First-principles data

CdAlSiN3 (P21) (-3% isotropic strain within the (100) plane) was studied in HSE06+BSE, where its refractive index at 589 nm including excitonic effects equals 2.269.
Pb2ZrTiO6 (Cm) (-4.5% biaxial strain in the (010) plane) was studied in HSE06+BSE, where its refractive index at 589 nm including excitonic effects equals 2.688. Experiment gives PbZr0.5Ti0.5O3 (alloy, P4mm) a refractive index of 2.54 (film, ellipsometry at 633 nm).